Computed values

PBEsol run on TaWS4, freestanding sheet finished: work function φ = 5.84 eV
r²SCAN run on fcc elemental silver, under 12 GPa pressure finished: average volume per atom = 15.8 Å³ per atom; vs experiment: Ag (Fm-3m) at ambient pressure: volume = 17.05 Å³/atom (293 K, diffraction)
HSE06 run on zinc germanium arsenide (space group #160) finished: calculated E_gap = 0.00 eV; vs experiment: ZnGeAs2 (I-42d): band gap = 1.15 eV
PBE run on tungsten trisulphide (space group #64) finished: mass density = 4.051 g cm⁻³, mean NN distance = 2.230 Å, lattice parameter a = 8.305 Å, lattice constant b = 13.44 Å, lattice parameter c = 8.227 Å, average distance from the S site to the atoms in its nearest-neighbour shell = 2.287 Å
PBEsol run on G-phase Ti6Ni16Ge7, +1.2% isotropic strain within the (110) plane finished: average volume per atom = 12.5 Å³ per atom
PBE+U run on Li3Cr2O5 (space group #8) finished: ΔHf = -2.27 eV atom⁻¹
rev-vdW-DF2 run on W3ReS4Se4 (space group #156) finished: ΔHf = -0.63 eV atom⁻¹
AM05 run on Ti2V2Si3Pd (space group #6), uniaxial strain ∥ [001]: -1% finished: density of states within about 0.2 eV of the Fermi energy = 0.751 states/eV per atom
MACE-MPA-0 (machine-learned potential) run on ordered Ta0.5Nb0.5N (space group #141) finished: ΔHf = -0.92 eV atom⁻¹
PBE+U run on melilite-type Sr2MnSi2O7 finished: average volume per atom = 14.8 Å³ per atom; vs experiment: volume = 14.21 Å³/atom (293 K, diffraction)
PBE run on TiSiO4 (space group P2) finished: ⟨d⟩ from the Ti site to its 4 NNs = 1.817 Å
r²SCAN run on CdIn4As4S (space group #160), +1.5% isotropic strain within the (10-10) plane finished: strain energy = 3.892 meV/atom, average in-plane stress (tensile positive) = 1.508 GPa
PET-OMAD-S (machine-learned potential) run on SnHfSiO6 (space group P2) finished: average volume per atom = 19.9 Å³ per atom
LDA run on LiYNCl (space group #160) finished: effective mass of electrons = 0.68 m_e
vdW-DF2 run on ScAlO3 (space group R3m) finished: B0 = 173 GPa; vs experiment: ScAlO3 (orthorhombic perovskite, Pnma): bulk modulus = 232 GPa (298 K)
MACE-MPA-0+D3(BJ) (machine-learned potential) run on tetragonal BaTiO3 (space group P4mm), +2% biaxial strain in the (110) plane finished: strain energy = 8.423 meV/atom, average in-plane stress (tensile positive) = 4.907 GPa
PET-OMAD-S (machine-learned potential) run on Pt3PdGe4 (space group #6) finished: frequency of the lowest Γ-point optical mode (negative values denote imaginary frequencies) = 55.15 cm⁻¹
WC run on CaPbHfTiO6 (space group #6), under 12 GPa pressure (remark: doubtful: the cells may differ in a second way, such as a distortion that only some of them made, so their differences needn't come from the stated change) finished: hole effective mass (harmonic mean over directions) = 1.475 m_e
PBE run on Ba2SrTi3O9 (space group #6), -0.8% isotropic strain within the (001) plane finished: lattice parameter a = 4.032 Å, lattice constant b = 3.935 Å, lattice parameter c = 12.39 Å, mass density = 5.491 g cm⁻³, mean NN distance = 2.056 Å, minimum distance from Sr to its nearest neighbors = 2.648 Å
r²SCAN run on SnPtS4, freestanding sheet finished: hole effective mass (harmonic mean over directions) = 0.475 m_e
PBE run on SnCO4 (space group #82) finished: average volume per atom = 13.1 Å³ per atom
PBEsol run on AgCuMn2Sb2 (space group #115), -0.75% isotropic strain within the (001) plane finished: density of states within about 0.2 eV of the Fermi energy = 0.537 states/eV per atom, maximum local spin moment = 3.477 μB, strain energy = 0.586 meV/atom, average in-plane stress (tensile positive) = -0.701 GPa
PBE run on ordered CdS0.5Se0.5 (space group #156), -3.6% isotropic strain within the (0001) plane finished: average volume per atom = 26.8 Å³ per atom
PBEsol run on Ta2CrSi6 (space group C222) finished: calculated E_gap = 0.00 eV